Computed values

[GGA-PBE] HfSiC₂ (P6₃mc): m_e* = 0.49 m_0
[SevenNet-l3i5 (machine-learned potential)] LaAuCdCu (F4̄3m), at a pressure of 6 GPa: volume per atom = 20.6 Å^3/atom
[revPBE] MnO2 (I4/m), spins ferromagnetic: highest spin magnetic moment among all atomic sites = 2.470 μB [experiment: MnO2 (rutile, P42/mnm): ordered moment = 2.34 μB (for Mn, neutron scattering)]
[SevenNet-l3i5 (machine-learned potential)] rock-salt SnTe, at a pressure of 6 GPa: volume per atom = 29.3 Å^3/atom [experiment: SnTe (Fm-3m) at ambient pressure: volume = 31.55 Å³/atom (diffraction)]